Calculated properties

When Sr₂PbO₄ (strontium orthoplumbate) (space group #64) is calculated with PBEsol+D3(BJ), the me* is 0.53 m_0.

When CsKIn2F6 (space group R3) (+0.8% biaxial strain in the (10-10) plane) is calculated with r²SCAN, the V/N is 19.8 Å3/atom.

We ran r²SCAN on Ca3AsClBr2 (space group P4/mmm) and found that its me* is 0.42 m_0.

We ran PET-OMat-S (machine-learned potential) on Sn₂ReMnNd₂ (space group #115) (remark: without LO-TO splitting) and found that its highest phonon wavenumber at q = 0 (without LO–TO splitting) is 211 cm-1.

We ran HSE06 on LiRbH₂Br₂Cl₂ (space group #5) (-2.4% uniaxial deformation along [010]) and found that its V/N is 26.6 Å3/atom.

We ran r²SCAN on AlGaInTe₄ (space group #81) (ordering with P-4 symmetry, 67% of pairs unlike) (remark: doubtful: it includes the strain energy of another functional's geometry) and found that its relative energy vs. I-4 ordering is 8.538 meV per atom.

We ran MACE-MPA-0 (machine-learned potential) on Al₆Ga₂Ir (space group #189) and found that its V/N is 16.6 Å3/atom.

We ran r²SCAN on SrZnO₂ (strontium zincate) (space group #123) and found that its V/N is 13.9 Å3/atom. In the lab, SrZnO2 (Pnma) shows a volume of 13.90 Å³/atom (diffraction).